Simulation summary

crystal, space group, case, theory, remark, result, observed
TlThTe2Br, P21/m, -, r2SCAN, -, lattice parameter a 9.592 angstrom; unit cell dimension b 4.527 angstrom; c-axis lattice parameter 9.639 angstrom; calculated density 6.344 g/cm³; average distance from each atom to its closest neighbor 3.059 angstrom; conventional-cell β 105.2 degrees, -
Hf2CrN3, Immm, -, PBEsol, -, lattice parameter a 3.115 angstrom; unit cell dimension b 4.435 angstrom; c-axis lattice parameter 9.204 angstrom, -
orpiment (arsenic(III) sulfide), -, -, r2SCAN+D3(BJ), -, lattice parameter a 4.289 angstrom; unit cell dimension b 9.625 angstrom; c-axis lattice parameter 12.19 angstrom, "a = 4.263, b = 9.606, c = 12.184 Å (monoclinic alpha (orpiment), 300 K, P21/c setting, synchrotron powder XRD, on the paper's own axes)"
Au7K4Ge2, R-3m, "Al_Ge center, 1 of 4 replaced", r2SCAN, -, lattice parameter a 6.514 angstrom; c-axis lattice parameter 28.12 angstrom; mean dopant-site bond length (CN = 4) 2.471 angstrom; change in cell volume per atom 0.506 %, -
Co2RhLa6, P-31m, -, r2SCAN, -, lattice parameter a 7.114 angstrom; c-axis lattice parameter 6.688 angstrom, -
Rh2Ti, Pnma, -, r2SCAN, -, lattice parameter a 5.280 angstrom; unit cell dimension b 4.133 angstrom; c-axis lattice parameter 7.828 angstrom; calculated density 9.862 g/cm³; average distance from each atom to its closest neighbor 2.557 angstrom; smallest interatomic separation 2.554 angstrom, -
hcp ruthenium, P63/mmc, -, r2SCAN, -, lattice parameter a 2.703 angstrom; c-axis lattice parameter 4.265 angstrom, a = 2.706 Å (hexagonal close-packed)
FeRu5Sc6, C2/m, "Pd_Ru center (site 1 of 3), 1 of 10 replaced", r2SCAN, "doubtful: the cells may be in different spin or electronic states, so their differences needn't come from the stated change", lattice parameter a 7.894 angstrom; unit cell dimension b 13.61 angstrom; c-axis lattice parameter 4.507 angstrom, -